First-principles data

We ran HSE06+BSE on La₂S₂HF (No. 187) and found that its refractive index at 589 nm with excitons is 2.667.

When InGa₆P₃Sb₄ (No. 160) is calculated with PET-OMat-S (machine-learned potential), the lowest optical phonon at the zone centre (negative if imaginary) is 26.06 cm⁻¹.

When PrPd₂In (No. 225) is calculated with PBEsol, the density is 9.932 g/cm³, the mean distance to the nearest neighbour is 2.941 Å, the lattice constant a is 6.792 Å and the mean distance from the Pd site to its 8 nearest neighbours is 2.941 Å.

We ran r2SCAN on KGdSeS (No. 10) and found that its hole mass (harmonic mean over directions) is 0.486 m_e, its shear modulus (Hill average) is 27.03 GPa, its Young's modulus (Hill average) is 66.62 GPa, its largest spin moment on one atom is 7.009 μB, its Poisson's ratio (Hill average) is 0.232 and its longitudinal speed of sound in a polycrystal is 4.136 km/s.

When Pu₄LuCo₃ (No. 140) is calculated with AM05 (remark: doubtful), the magnetic moment is 2.45 μB/atom.

We ran PBEsol on Pb₄S₃Te (No. 12) ([100] axis strained uniaxially by -0.75%) and found that its volume is 27.4 Å³/atom.

When Na₂ZnSiSe₄ (No. 82) (at 6 GPa) is calculated with CAM-B3LYP, the calculated smallest direct gap is 5.924 eV.

When FePt3B4 (Pmm2) is calculated with MACE-MPA-0 (machine-learned potential), the volume is 10.4 Å³/atom.

We ran SevenNet-0 (machine-learned potential) on SrPbGe2O6 (Fm-3m) (+0.75% uniaxial strain along [111]) and found that its volume is 11.7 Å³/atom.

We ran MS0 on PdAu₄ (No. 71) and found that its calculated band gap is 0.00 eV.

We ran PET-OMat-S (machine-learned potential) on Zr₂IrNi₃Si₄ (No. 115) and found that its bulk modulus is 176 GPa.

When PtAg (No. 166) ((0001) plane strained biaxially by -0.5%) is calculated with r2SCAN, the volume is 16.0 Å³/atom.

We ran EV93 on RaCr2Bi2 (I4/mmm) (+2% biaxial strain in the (110) plane) and found that its magnetic moment is 0.00 μB/atom.

We ran PET-MAD-S 1.6 (machine-learned potential) on MgZnSe₂ (No. 26) and found that its volume is 24.5 Å³/atom.

We ran r2SCAN on cubic strontium tin oxide (No. 221) ((111) plane strained biaxially by +3%) and found that its volume is 14.0 Å³/atom. Experiment gives unstrained SrSnO3 (Pnma) a volume of 13.07 Å³/atom (diffraction).

We ran RPA@r2SCAN on GaB₂NP₂ (No. 156) and found that its formation energy is -0.53 eV/atom.